Formula & Symmetry & Case & Functional & Remark & Energy of formation [eV/atom] & experiment \\
\hline
ordered Al$_{0.25}$In$_{0.25}$Ga$_{0.5}$Sb & No. 115 & 2/2 superlattice & revPBE+D3(BJ) & doubtful: it includes the strain energy of another functional's geometry & -0.03 & - \\
Co4NiPtCu2 & P2/m & 1 + 1 superlattice & PBEsol & - & 0.10 & - \\
AlVO4 & P63mc & - & optB88-vdW & - & -2.80 & - \\
AlBSb$_{2}$ & No. 115 & - & MACE-MPA-0 (machine-learned potential) & - & 0.22 & - \\
ordered Ta$_{0.5}$Nb$_{0.5}$WGeSi$_{3}$ & No. 7 & 2/2 superlattice & r2SCAN & - & -0.27 & - \\
magnesium phosphide & No. 164 & - & MACE-MPA-0 (machine-learned potential) & - & -0.62 & Mg3P2 (Ia-3): formation enthalpy = -464.42 kJ/mol (298 K) \\
Ag$_{2}$Th & No. 191 & - & PET-OMat-S (machine-learned potential) & - & -0.18 & - \\
CsLaO$_{6}$Zr$_{2}$ & No. 38 & - & r2SCAN & - & -3.43 & - \\
CoNiSi & No. 62 & - & PBEsol & - & -0.59 & - \\
CoRu$_{2}$W & No. 187 & - & PBE & - & 0.15 & - \\
Sc2AlGaN4 & P4/mmm & 2 + 2 superlattice & PBE & - & -1.13 & - \\
N$_{2}$TaV & No. 44 & - & PET-OMat-S (machine-learned potential) & - & -1.21 & - \\
BiCl$_{2}$O$_{2}$Y & No. 99 & 1/1 superlattice & PBE & doubtful: it includes the strain energy of another functional's geometry & -2.13 & - \\
ordered LaTeBr$_{0.5}$Cl$_{0.5}$ & No. 26 & 1/1 superlattice & MACE-MPA-0 (machine-learned potential) & - & -1.98 & - \\
CeLaTa2Se2 & P4mm & - & LDA & - & -0.59 & - \\
Ag$_{3}$Au$_{3}$InSn & No. 187 & 3/3 superlattice & LDA & doubtful: it includes the strain energy of another functional's geometry & -0.08 & - \\
CCr$_{2}$N$_{3}$Ti$_{2}$ & No. 65 & 1/1 superlattice & revTPSS & doubtful: it includes the strain energy of another functional's geometry & -0.96 & - \\
ordered Mo$_{0.5}$W$_{0.5}$O$_{3}$ & No. 11 & 2/2 superlattice & PBEsol & - & -2.08 & - \\
ordered W$_{0.5}$Mo$_{0.5}$SeS & No. 187 & 4/4 superlattice & PBE+D3(BJ) & - & -0.79 & - \\
BaO$_{6}$RuSrTi & No. 99 & 1/1 superlattice & LDA & doubtful: it includes the strain energy of another functional's geometry & -2.99 & - \\
Ag5CuSn2 & Pmm2 & - & PW91 & doubtful: it includes the strain energy of another functional's geometry & 0.02 & - \\
Nb2Mo2W2IrPt & P1 & 2 + 2 superlattice & SCAN & doubtful: it includes the strain energy of another functional's geometry & -0.25 & - \\
ordered Mo$_{0.5}$W$_{0.5}$SiC$_{2}$ & No. 156 & 2/2 superlattice & LAK & doubtful: it includes the strain energy of another functional's geometry & 0.31 & - \\
MgCdSi2As2P2 & P-4 & 2 + 2 superlattice & LDA & doubtful: it includes the strain energy of another functional's geometry & -0.24 & - \\
TiCrN2 & P4/mmm & - & PET-OMat-S (machine-learned potential) & - & -1.10 & - \\
A15 IrNb$_{3}$ & - & - & vdW-DF-cx & doubtful: it includes the strain energy of another functional's geometry & -0.41 & - \\
GaNb$_{6}$Sb & No. 200 & 1/1 superlattice & PBE & - & -0.22 & - \\
LuAuSn & P63mc & - & optB88-vdW & - & -0.68 & - \\
ordered TiSi$_{0.75}$Ge$_{0.25}$ & No. 47 & - & PBEsol & - & -0.59 & - \\
sodium chloride & - & - & BLYP & - & -1.93 & formation enthalpy = -411.2 kJ/mol, or -2.131 eV/atom (298 K, Kubaschewski thermochemical tables) \\
ordered MoS$_{0.75}$SeTe$_{0.25}$ & No. 156 & - & r2SCAN & doubtful: it includes the strain energy of another functional's geometry & -0.74 & - \\
AlAsS$_{2}$Se$_{2}$ & No. 81 & - & r²SCAN+D3(BJ) & doubtful: it includes the strain energy of another functional's geometry & -0.47 & - \\